{"formula": "orthoferrite TbFeO3", "xc": "GGA-PBEsol", "remark": "in its own antiferromagnetic order; 4f moments left out", "total magnetic moment per atom [μB/atom]": 0.00}
{"formula": "orthorhombic yttrium orthoferrite", "xc": "rVV10", "remark": "in its own antiferromagnetic order", "total magnetic moment per atom [μB/atom]": 0.00}
{"formula": "tetragonal ytterbium orthovanadate (YbVO4)", "sg": "I41/amd, #141", "xc": "PBE0", "total magnetic moment per atom [μB/atom]": 0.17}
{"formula": "tetragonal pentamolybdenum trisilicide", "xc": "revPBE+D3", "total magnetic moment per atom [μB/atom]": 0.00}
{"formula": "heazlewoodite (nickel subsulfide)", "xc": "MS2", "remark": "in its own antiferromagnetic order", "total magnetic moment per atom [μB/atom]": 0.00}
{"formula": "cubic copper(I) fluoride (CuF)", "sg": "F-43m, #216", "xc": "LDA", "total magnetic moment per atom [μB/atom]": 0.00}
{"formula": "orthorhombic tungsten ditelluride", "xc": "r²SCAN-L", "total magnetic moment per atom [μB/atom]": 0.00}
{"formula": "FeB-type lanthanum monosilicide", "xc": "revTPSS", "total magnetic moment per atom [μB/atom]": 0.00}
{"formula": "rock-salt manganese(II) oxide", "sg": "Fm-3m, #225", "xc": "revPBE+D3", "remark": "D3 may have made this false; in its own antiferromagnetic order", "total magnetic moment per atom [μB/atom]": 0.00}
{"formula": "Na2IrO3", "sg": "C2/m", "xc": "HSE06", "total magnetic moment per atom [μB/atom]": 0.17}
{"formula": "Heusler Ru2MnGe", "xc": "vdW-DF2", "remark": "in its own antiferromagnetic order", "total magnetic moment per atom [μB/atom]": 0.00}
{"formula": "double perovskite Ba2YbTaO6", "xc": "LDA", "total magnetic moment per atom [μB/atom]": 0.10}
{"formula": "cubic europium titanate (EuTiO3)", "sg": "Pm-3m, #221", "xc": "r²SCANh", "remark": "in its own antiferromagnetic order", "total magnetic moment per atom [μB/atom]": 0.00, "expt.": "EuTiO3 (I4/mcm): saturation moment per atom = 1.386 μB (powder, in a saturating field, 1.3 K, saturation magnetisation above 1.4 T)"}
{"formula": "manganese aluminate spinel", "sg": "Fd-3m, #227", "xc": "r²SCAN0", "remark": "in its own antiferromagnetic order", "total magnetic moment per atom [μB/atom]": 0.00}
{"formula": "tetragonal pentavanadium trisilicide (V5Si3)", "sg": "I4/mcm, #140", "xc": "revTPSS", "total magnetic moment per atom [μB/atom]": 0.00}
{"formula": "A15 Nb3Ir", "xc": "optB86b-vdW", "total magnetic moment per atom [μB/atom]": 0.00}
{"formula": "hexagonal CrH", "sg": "P63/mmc", "xc": "vdW-DF2", "total magnetic moment per atom [μB/atom]": 0.00}
{"formula": "cubic europium(II) fluoride", "xc": "LDA", "total magnetic moment per atom [μB/atom]": 2.33}
{"formula": "scacchite (MnCl2)", "sg": "R-3m", "xc": "revTPSS", "remark": "in its own antiferromagnetic order", "total magnetic moment per atom [μB/atom]": 0.00}
{"formula": "MoPt2-type VPt2", "xc": "r²SCANh", "remark": "in its own antiferromagnetic order", "total magnetic moment per atom [μB/atom]": 0.00}
{"formula": "orthorhombic terbium manganite (TbMnO3)", "sg": "Pnma, #62", "xc": "r²SCAN+rVV10", "remark": "in its own antiferromagnetic order; 4f moments left out", "total magnetic moment per atom [μB/atom]": 0.00}
{"formula": "monoclinic KYbSiS4", "sg": "P21, #4", "xc": "BLYP", "remark": "in its own antiferromagnetic order", "total magnetic moment per atom [μB/atom]": 0.00}
{"formula": "HfRh3", "sg": "Pm-3m", "xc": "SCAN", "total magnetic moment per atom [μB/atom]": 0.00}
{"formula": "uraninite (uranium dioxide)", "xc": "AM05", "total magnetic moment per atom [μB/atom]": 0.67}
{"formula": "Heusler Co2FeGe", "sg": "Fm-3m, #225", "xc": "revPBE+D3", "total magnetic moment per atom [μB/atom]": 1.39, "expt.": "saturation moment per atom = 1.42 μB (polycrystal, saturation magnetisation at 5 K)"}
{"formula": "double perovskite cesium sodium iron chloride", "sg": "Fm-3m, #225", "xc": "RPBE", "remark": "in its own antiferromagnetic order", "total magnetic moment per atom [μB/atom]": 0.00}
{"formula": "monoclinic tantalum trichloride (TaCl3)", "sg": "C2/m, #12", "xc": "vdW-DF-cx", "total magnetic moment per atom [μB/atom]": 0.00}
{"formula": "FeB-type MnB", "sg": "Pnma", "xc": "LDA", "total magnetic moment per atom [μB/atom]": 0.74, "expt.": "saturation moment per atom = 0.9153 μB (polycrystal, 96.2% dense, 5 K, SQUID magnetometry)"}
{"formula": "CuAl2O4", "sg": "Fd-3m", "xc": "AM05", "total magnetic moment per atom [μB/atom]": 0.14}
{"formula": "L21 Ru2MnGa", "xc": "BEEF-vdW", "remark": "in its own antiferromagnetic order", "total magnetic moment per atom [μB/atom]": 0.00}
{"formula": "tetragonal BaMn2P2", "sg": "I4/mmm, #139", "xc": "HSE06", "remark": "in its own antiferromagnetic order", "total magnetic moment per atom [μB/atom]": 0.00}
{"formula": "TiFe", "sg": "Pm-3m", "xc": "BEEF-vdW", "total magnetic moment per atom [μB/atom]": 0.00}